GGA-PBEsol run on BeNaSb (space group P6_3/mmc), under biaxial strain of -1.6% in the (0001) plane finished: V/N = 22.1 Å³/atom; vs experiment: unstrained BeNaSb (P63/mmc): volume 23.10 Å³/atom (diffraction)
GGA-PBEsol run on Sn2CdCaLi4 (space group R-3m) finished: bulk modulus B0 = 37 GPa
GFN1-xTB (tight binding) run on Ge7C (space group R3) finished: lowest optical phonon frequency at Γ (imaginary shown as negative) = 76.27 1/cm
HSE06@PBE run on ordered W0.5Mo0.5O3 (space group Fm-3m) (remark: doubtful: the smearing may have much effect on the result) finished: calculated energy band gap = 1.80 eV
PET-OMAD-S (machine-learned potential) run on ZnLaPO (space group P4/nmm), under biaxial strain of +1% in the (100) plane finished: V/N = 17.8 Å³/atom
GGA-PBE run on HgSiN2 (space group Pna2_1), at 2.5 gigapascals finished: V/N = 12.4 Å³/atom
GGA-PBEsol run on cobalt tetraphosphide (space group Immm), at 6 gigapascals finished: distance from Co to its farthest first-shell neighbor = 2.299 angstrom, volume change = -9.015 %
DFT-LDA run on ZnTm (space group Pm-3m) finished: DOS near EF (about ±0.2 eV) = 4.832 states/eV per atom, average vF = 0.699 10⁵ m/s, near-EF spin polarization = -89.00 %, largest local magnetic moment (spin contribution) = 1.224 μB
PET-MAD-S 1.6 (machine-learned potential) run on cadmium selenide (space group P6_3/mmc) finished: formation energy from the elements = -0.68 eV atom⁻¹; vs experiment: CdSe (hexagonal, P63mc): formation enthalpy -136 kJ/mol
GGA-PBEsol run on ordered W0.5Mo0.5Te2, freestanding sheet, ε_biax = +0.8% in plane finished: ionization potential = 4.87 eV
PBE0@PBE run on 3R-MoSSe finished: calculated energy band gap = 1.76 eV; vs experiment: MoSSe (P3m1): optical gap 1.68 eV (film, 1 layer, photoluminescence)
PET-OMat-S (machine-learned potential) run on TaTiC2 (space group R-3m) finished: V/N = 10.7 Å³/atom
GGA-PBE run on Ni3Pd (space group Fm-3m), at 7.5 GPa finished: a = 5.729 angstrom, D_calc = 9.979 g cm⁻³, mean nearest-neighbour distance = 2.481 angstrom, distance from nickel to the closest atom in its first coordination shell = 2.481 angstrom, distance from Ni to its farthest first-shell neighbor = 2.481 angstrom, volume change = -3.787 %
GGA-PBE run on NiCdAg3Se4 (space group P-43m), (001)-layered antiferromagnetic order finished: net spin moment = 0.00 Bohr magnetons per atom
GGA-PBE run on Ga3AlPBi3 (space group Cm) (remark: doubtful) finished: DOS near EF (about ±0.2 eV) = 0.086 states/eV per atom
PET-MAD-S 1.6 (machine-learned potential) run on Zn2STe (space group P63mc), P3m1 order with 50% unlike pairs finished: energy measured from that of the P3m1 ordering with an unlike-pair fraction of 25% = 6.778 meV/atom
GGA-PBE run on ScIn3O6 (space group P-3m1) finished: V/N = 13.6 Å³/atom
HSEsol run on vanadium(II) bromide (space group P-3m1) (remark: not the ground state) finished: calculated energy band gap = 3.56 eV
r2SCAN meta-GGA run on Al2Ga2GeO8 (space group C2/m) (remark: without LO-TO splitting) finished: highest phonon wavenumber at q = 0 (without LO–TO splitting) = 888 1/cm
HSE06 hybrid DFT run on tetragonal BTO (space group P4mm), under biaxial strain of +1.5% in the (001) plane finished: calculated energy band gap = 3.26 eV; vs experiment: unstrained BaTiO3 (tetragonal, P4mm): band gap 3.2 eV (approximate)
GGA-PBE run on MgCdSn3Se5 (space group Cm) finished: mean distance between the magnesium site and the 5 closest atoms = 2.815 angstrom
DFT-LDA run on PbTiO2S (space group Pmm2) (remark: doubtful: it includes the strain energy of another functional's geometry) finished: formation energy from the elements = -1.97 eV atom⁻¹
GGA-PBE run on Mn2Cd4Se3Te3 (space group Pm), under biaxial strain of -3.6% in the (001) plane finished: distance from Te to its farthest first-shell neighbor = 2.827 angstrom, out-of-plane strain ε⊥ for the (001) orientation = 3.185 %
MS2 run on mu-Co7Nb6 finished: DOS near EF (about ±0.4 eV) = 0.997 states/eV per atom, near-EF spin polarization = -12.03 %, largest local magnetic moment (spin contribution) = 1.462 μB
GGA-PBE run on OsMnVZr (space group F-43m) finished: formation energy from the elements = -0.24 eV atom⁻¹
PET-OMat-S (machine-learned potential) run on Cd2Ni3Fe3C2 (space group P4mm) finished: V/N = 11.5 Å³/atom
GGA-PBEsol run on ordered Al0.5Ga0.5As (space group Cm), ordered, space group Cm, 50% unlike pairs finished: D_calc = 4.451 g cm⁻³, mean nearest-neighbour distance = 2.458 angstrom, a = 14.91 angstrom, unit cell dimension b = 4.016 angstrom, c-axis length = 9.577 angstrom, β (conventional cell) = 105.8 deg
GGA-PBE run on HfSc6MgO12 (space group C2), under biaxial strain of -1% in the (001) plane finished: strain energy per atom = 1.705 meV/atom, ⟨σ∥⟩ (tension positive) = -1.772 GPa
r2SCAN meta-GGA run on VCuKN2 (space group P-4m2), under biaxial strain of -1.5% in the (001) plane (remark: doubtful) finished: near-EF spin polarization = 87.54 %, largest local magnetic moment (spin contribution) = 1.099 μB
r2SCAN meta-GGA run on PZT 50/50 (space group Pmm2), +1% equibiaxial strain in (001), other strain components zero finished: calculated minimum direct band gap = 2.728 eV
SevenNet-0 (machine-learned potential) run on WC-type hafnium mononitride finished: bulk modulus B0 = 249 GPa; vs experiment: HfN (Fm-3m): bulk modulus 260 GPa
LDA+U run on O2-LiCoO2 (space group P63mc) finished: V/N = 7.8 Å³/atom; vs experiment: LiCoO2 (R-3m): volume 8.04 Å³/atom (298 K, diffraction)